First-principles data

## trigonal MgCd3STe3 in P3m1, (11-20) surface plane, 11.1 Å thin film
HSE06 hybrid DFT results
EA: 3.47 eV

## chalcopyrite MgSiAs2, Pt incorporated on the Si sublattice (Pt_{Si}), substitution level 1/16
WC results
remark: doubtful: it includes the strain energy of another functional's geometry
substitution energy E_sub: 2.07 eV

## Ta5W in Cmmm
r2SCAN meta-GGA results
unit-cell parameter a: 4.633 Å
b-axis lattice constant: 13.99 Å
c: 3.265 Å
density ρ: 17.08 g/cm^3
average nearest-neighbor distance ⟨d_NN⟩: 2.811 Å
min. internuclear distance: 2.786 Å

## SiGeO4 in Cmmm, neutral Ge vacancy, 24-atom cell
DFT (PBEsol) results
remark: doubtful: the moment doesn't fit the electron count, so bands are partly filled on this k-mesh
total spin magnetic moment of the cell: 3.096 Bohr magnetons
maximum local spin moment: 0.525 Bohr magnetons

## triclinic CaPb3Zr4O12 in P1, neutral Zr vacancy defect (Vac_{Zr}) (site 2 of 4), 40-atom supercell
HSE06 hybrid DFT results
average nearest-neighbor outward relaxation at the defect site: 0.247 Å
greatest distance moved by any host atom: 0.741 Å

## monoclinic Co6Cu in C2/m
r2SCAN meta-GGA results
B_0: 205 GPa

## rhombohedral SrNbO3 in R-3c, (11-20) surface plane, 11.4 Å thin film
r2SCAN meta-GGA results
WF: 2.58 eV

## MnPtPd2 in P4/mmm
PBEsol+DMFT results
largest long-lived d-shell local moment in the paramagnetic state: 4.034 Bohr magnetons
maximum short-time (τ = 0) d-shell moment: 4.125 Bohr magnetons

## M'-YTaO4, Na incorporated on the Ta sublattice (Na_{Ta}), x_Na = 25%
DD-r²SCANH results
remark: doubtful
calculated largest energy gap near the Fermi level: 3.432 eV
experiment: YTaO4 (P2/c): optical gap 5.1 eV (at an unstated temperature, from absorption and luminescence, on a powder)

## Nb6Ni7 in R-3m, (10-11) surface, 12.4 Å film
HSE06 hybrid DFT results
calculated bandgap: 0.00 eV

## YScIn6 in P4/mmm, Pb substituting for In (next to 8 In and 4 Y), 1 in 24
r2SCAN meta-GGA results
unit-cell parameter a: 4.563 Å
c: 9.153 Å
⟨d⟩ from the doped site to its 12 NNs: 3.289 Å
per-atom volume change ΔV/V_0: 0.712 %

## Sc2C in P-3m1, Fe substituting for Sc, 1 in 18
HSE06 hybrid DFT results
degree of spin polarisation around E_F: -13.61 %
total spin magnetic moment of the cell: 2.422 Bohr magnetons
maximum local spin moment: 3.325 Bohr magnetons

## CaAg2Ga in R-3m, (10-10) surface, 7.8 Å film
DFT (PBEsol) results
calculated bandgap: 0.00 eV

## ThCr2Si2-type SrCo2Si2 in I4/mmm, neutral Co vacancy, 25-atom cell, from the pure elements
optB86b-vdW results
remark: doubtful: it includes the strain energy of another functional's geometry
defect formation energy: 1.47 eV

## ScZr8, (10-10)-oriented slab, approximately 7 Å in thickness, {11-20}-oriented in the parent hexagonal frame, tantalum in place of the outermost zirconium
mBEEF results
WF: 4.56 eV

## monoclinic NaScAs2O7 in C2
DFT (PBEsol) results
remark: doubtful
hole effective mass (harmonic mean over directions): 3.232 m0

## orthorhombic YPdAl, neutral N interstitial (N_{i}), 24-atom supercell
DFT (PBEsol) results
mean density of states in a window of roughly ±0.4 eV centred on E_F: 0.491 states/eV per atom

## CsInBr2 in C2/c
PET-OMAD-S (machine-learned potential) results
volume per atom: 40.4 Å³/atom

## Y5Cu4Al in P4/mmm
SG4 results
remark: doubtful: it includes the strain energy of another functional's geometry
formation energy per atom: -0.25 eV per atom

## orthorhombic NbV2W3Mo6 in Cmmm, (010) surface plane, 4.7 Å thin film
r2SCAN meta-GGA results
WF: 3.97 eV

## tetragonal TaPd8 in I4/mmm, (100) surface plane, 12.4 Å thin film
r2SCAN meta-GGA results
surface formation energy: 1.94 J/m2

## SrAu2In in P63/mmc, (10-10) surface, 8.3 Å film
r2SCAN meta-GGA results
WF: 3.38 eV

## Sn3Pt2S10 in C2/m, sheet, 2 layers
HISS results
remark: doubtful
electron effective mass: 0.48 m0

## ZrMn6AlInSn4 in P-6m2
PET-OMat-S (machine-learned potential) results
volume per atom: 17.0 Å³/atom